Calculated properties

compound; symmetry; system; functional; remark; result; measured
VWSn; Cmcm; -; DFT (r2SCAN); -; heat of formation 0.07 eV/atom; -
hexagonal thorium germanide ThGe; #194; -; DFT (r2SCAN); -; cell volume per atom 34.4 A^3/atom; ThGe (Fm-3m): volume 27.45 Å³/atom (diffraction)
monoclinic nickel iridium germanide NiIrGe2; #11; -; DFT (r2SCAN); -; heat of formation -0.32 eV/atom; -
tetragonal Be2InPN4; #121; (101) surface plane; r²SCAN+rVV10; -; E_surf 2.41 J/m²; -
rhombohedral lutetium indium sulfide LuInS2; #166; (0001) surface plane; r²SCAN+rVV10; -; E_vac − E_VBM 4.76 eV; -
trigonal silver lead telluride Ag2PbTe3; #164; -; r²SCAN+rVV10; -; heat of formation -0.12 eV/atom; -
orthorhombic W2NiPt3 intermetallic; #47; -; DFT (r2SCAN); -; "ρ 19.33 g/cc; ΔE vs. competing phases 21 meV per atom; E_coh 6.53 eV/atom; Fermi-level density of states 0.55 per eV per atom"; -
cubic silver antimonate (AgSbO3); #216; (331) surface plane; DFT (r2SCAN); may be polar; E_surf 1.29 J/m²; -
orthorhombic tantalum molybdenum oxide TaMoO4; #65; -; r²SCAN+U; -; "ρ 7.87 g/cc; ΔE vs. competing phases 30 meV per atom"; -
cubic Mg27TeSe26; #216; -; HSEsol; -; calculated energy gap 3.34 eV; -
monoclinic Zn4TiGe2SiN8; #3; -; a hybrid's calculation of manganese's light (HSE06 ΔSCF on r²SCAN+U's structure, scaled to measurement); -; Mn²⁺ photoluminescence (PL) energy 1.8 eV; -
trigonal Ca6C9H9I2Br10; #147; -; DFT (r2SCAN); -; net magnetization 0.00 μB per atom; -
triclinic rubidium niobium oxide RbNb4O10; #2; -; DFT (r2SCAN); the magnetic order is undecided; net magnetization 0.06 μB per atom; -
MAX-phase chromium germanium carbide; -; (0001) surface plane; DFT-PBEsol; -; WF 4.99 eV; -
rhombohedral Ba4AsTe2Br; #166; -; hybrid DFT (HSE06); -; calculated energy gap 0.78 eV; -
orthorhombic SbB3O6; #19; -; r²SCAN+rVV10; -; cell volume per atom 13.2 A^3/atom; -